Formula	Space group	System	observed	Method	Remark	Result
delta-WC	-	-1.5% biaxial strain parallel to (11-20)	-	PET-MAD-S 1.6 (machine-learned potential)	-	lowest ω_opt(Γ) (< 0 if imaginary) 570.6 cm⁻¹
Ti2Ge3C5	P3m1, No. 156	-	-	r2SCAN	-	enthalpy of formation 0.06 eV atom⁻¹
SnSe2	Fdd2, No. 43	-	SnSe2 (P-3m1): band gap = 1.23 eV (piezoreflectance and absorption)	HSE06	-	calculated electronic band gap 2.30 eV
ordered CdSe0.25Te0.75	P3m1, No. 156	-	-	evGW@r2SCAN	-	calculated electronic band gap 1.39 eV
Ru5Cu3	P-6m2, No. 187	-	-	r2SCAN-L	-	DOS within ~0.2 eV of E_F 0.754 states/eV per atom
Y3NiAg2	P4/mmm, No. 123	-	-	PBEsol	-	compression modulus 81 GPa
Ru2IrZn6Pd3	Cmmm, No. 65	-	-	HSE06	-	DOS within ~0.4 eV of E_F 0.509 states/eV per atom
Cd2ZnTe3	P3m1, No. 156	under biaxial strain of +1% in the (0001) plane, other dimensions fixed	-	SevenNet-0 (machine-learned potential)	without LO-TO splitting	maximum zone-center phonon frequency (no LO-TO splitting) 154 cm⁻¹
MgHg3RhNi	C2/m	-	-	r2SCAN	without LO-TO splitting	maximum zone-center phonon frequency (no LO-TO splitting) 299 cm⁻¹
beta-Y2Si2O7	C2/m	+2% biaxial strain in the (001) plane, other dimensions held	-	r2SCAN	-	E_strain 10.94 meV/atom; mean in-plane stress σ_∥ (positive = tensile) 6.460 GPa
MgScAu2	P6_3/mmc, No. 194	-	-	r2SCAN	-	resistivity ρ at 300 K 24.3 μΩ-cm
Rb2SeCl4I2	I4/mmm, No. 139	-	-	PBEsol	-	mean atomic volume 31.8 Å3/atom
LaIrSb	I41md	-	-	r2SCAN	-	calculated electronic band gap 0.00 eV
V4ZnInN2	P-6m2, No. 187	-	-	PBEsol	-	enthalpy of formation -0.74 eV atom⁻¹
Rb4HCl3	Cmmm, No. 65	P = 6 GPa	-	M11	-	calculated minimum direct band gap 9.659 eV
ZrTiNSe	R3m	-	-	LDA	-	enthalpy of formation -1.83 eV atom⁻¹
CoNi3Pd2	P3m1, No. 156	lattice fixed to that of CoNi3Cu2	-	HSE06	-	calculated electronic band gap 0.00 eV
cinnabar (HgS)	P3221	-	band gap = 2.1 eV (cinnabar (alpha), direct)	evGW0@r2SCAN	-	calculated minimum direct band gap 2.544 eV
CoPtCu10	C2/m, No. 12	-	-	r2SCAN	-	mean atomic volume 11.9 Å3/atom
Mg2Co3In	Cmmm	on the lattice of Mg2Rh3In	-	r2SCAN	doubtful: the run may have ended in a false, metastable or unconverged electronic or spin state	lowest ω_opt(Γ) (< 0 if imaginary) -597.1 cm⁻¹
Mo2VSi6	C222	-	-	r2SCAN	-	resistivity ρ at 300 K 36.9 μΩ-cm
K5RbOTe2	I4mm, No. 107	-	-	r2SCAN+D3(BJ)-ATM	-	enthalpy of formation -1.23 eV atom⁻¹
BeZnCd4Se6	Cm	-	-	PBEsol	-	transverse sound velocity v_t of the polycrystalline aggregate 1.920 km/s; Debye temperature Θ_D from the average sound velocity 220.1 K
B3As2Sb	I-4m2, No. 119	-2% biaxial strain parallel to (001)	-	WC	-	E_strain 10.88 meV/atom; mean in-plane stress σ_∥ (positive = tensile) -5.861 GPa